| formula | space group | system | method | remark | result | observed |
|---|---|---|---|---|---|---|
| hcp Li | - | -1.5% axial strain in the [0001] direction | PBE | - | cell volume per atom 19.9 Å³ per atom | unstrained Li (P63/mmc): volume = 21.34 Å³/atom (78 K, diffraction) |
| tetragonal PbTiO3 | P4mm | - | PBEsol | - | Θ_D (elastic) 344.4 K | Debye temperature = 337 K (polycrystal, calorimetric, specific heat) |
| NiAl2 | P-3m1 | - | RPBE | - | formation energy from the elements -0.31 eV atom⁻¹ | - |
| Al2AsP | P-4m2 | 1/1 SL | revTPSS | - | cell volume per atom 21.7 Å³ per atom | - |
| TaW2 | I4/mmm | - | PET-OMAD-S (machine-learned potential) | - | formation energy from the elements -0.09 eV atom⁻¹ | - |
| delafossite CuAlO2 | R-3m | - | PBEsol | - | elastic stiffness constant C33 583.4 GPa; elastic stiffness constant C44 39.31 GPa; VRH Poisson's ratio 0.303; polycrystalline longitudinal sound velocity 7.580 km/s; aggregate shear-wave velocity V_S 4.029 km/s; Θ_D (elastic) 623.7 K | - |
| ScAlN2 | P3m1 | (0001)-plane biaxial strain: -3% | PBEsol | - | ε_zz (z normal to the (0001) plane) 3.827 % | - |
| InI | P6_3/mmc | - | MACE-MPA-0 (machine-learned potential) | doubtful: it relaxed to a cell whose proportions differ from the given one's by over 8% | Voigt–Reuss–Hill shear modulus 5.34 GPa; aggregate Young's modulus Y (VRH) 14.30 GPa; elastic stiffness constant C11 18.14 GPa; elastic stiffness constant C12 11.53 GPa; elastic stiffness constant C13 13.77 GPa; elastic stiffness constant C33 21.10 GPa | - |